First-principles data

formula; symmetry; system; measured; functional; remark; result
tetragonal SnGe3; P-4m2, #115; (001) in-plane biaxial strain of +1%, no out-of-plane cell relaxation; -; PET-OMAD-S (machine-learned potential); -; "energy relative to the unstrained cell 1.916 meV/atom; mean in-plane stress, positive in tension 1.177 GPa"
TeO3; R-3c; at 4 GPa; TeO3 (R-3c) at ambient pressure: a = 4.9, c = 13.02 Å (powder X-ray diffraction), density 5.08 g/cm³ (288 to 298 K); DFT-r2SCAN; -; "lattice constant a 4.856 Å; lattice constant c 13.04 Å; density 6.574 g/cm³; mean distance to the nearest neighbour 1.906 Å; shortest distance from O to its first shell of neighbours 1.906 Å; longest distance from O to its first shell of neighbours 1.906 Å"
8H-carborundum; -; P = 5 GPa; SiC (8-layer polytype, P63mc) at ambient pressure: volume 10.34 Å³/atom (diffraction); Tersoff (force field); -; volume 9.6 Å³ per atom
tetragonal Cs2ZnTiTe4; I-42m, #121; -; -; DFT-HSE06; -; "density 4.842 g/cm³; mean distance to the nearest neighbour 2.867 Å; lattice constant a 9.298 Å; lattice constant c 7.056 Å; mean distance from the Ti site to its 4 nearest neighbours 2.631 Å"
orthorhombic TiMoSi; Fmmm, #69; -; -; DFT-r2SCAN; -; phonon-limited resistivity at 300 K 50.7 μΩ cm
triclinic CdHgIn2F10; P-1, #2; -; -; SG4; -; electron effective mass 0.47 electron masses
rhombohedral ScBiS3; R3c, #161; -; -; DFT-r2SCAN; -; lowest optical phonon at the zone centre (negative if imaginary) 49.86 cm⁻¹
trigonal Hf2TiS6; P-3m1, #164; -2% (0001) biaxial strain; -; DD-RSH-CAM; -; calculated band gap 1.25 eV
D03 Fe3Ge; -; ε_[111] = -2.4%, uniaxial; unstrained Fe3Ge (Fm-3m): saturation moment per atom 1.323 μB (saturation magnetisation); WC; -; magnetic moment 1.50 μB per atom
monoclinic ScIn2AlN4; P2/m, #10; -; -; TM; -; electron effective mass 0.16 electron masses
CaGa2O4; Fd-3m; -; -; DFT (LDA); without LO-TO splitting; highest zone-center phonon 706 cm⁻¹
tetragonal MgLaSn; I4/mmm, #139; -; -; DFT-r2SCAN; -; calculated band gap 0.00 eV
orthorhombic LiZrNO; Pmmn, #59; -; -; DFT (LDA); -; "mean electronic relative permittivity 6.660; long-wavelength refractive index (mean over directions) 2.581"
tetragonal Fr2MoOI5; I4mm, #107; -; -; DFT-r2SCAN; not the ground state; "hole mass (harmonic mean over directions) 0.883 m_e; largest spin moment on one atom 0.463 μB"
SnHfSi2O8; P2/m; -; -; PET-OMAD-S+D3(BJ) (machine-learned potential); without LO-TO splitting; highest zone-center phonon 912 cm⁻¹
Mg4ZnCd3Al4; P-43m; -; -; DFT-HSE06; -; formation energy 0.09 eV per atom